Simulation summary

Al2 In3 P5 (R3m) | GFN1-xTB (tight binding) | volume: 24 Å³/atom
Al5 B1 N3 P3 (Cm) | GGA-PBEsol | volume: 14 Å³/atom
Ni2In3 (P-3m1), at 16 GPa | GGA-PBEsol | volume: 16 Å³/atom; vs expt.: Ni2In3 (P-3m1) at ambient pressure: volume = 17.65 Å³/atom (diffraction)
zinc-blende GaSb (F-43m) | vdW-DF2 | volume: 34 Å³/atom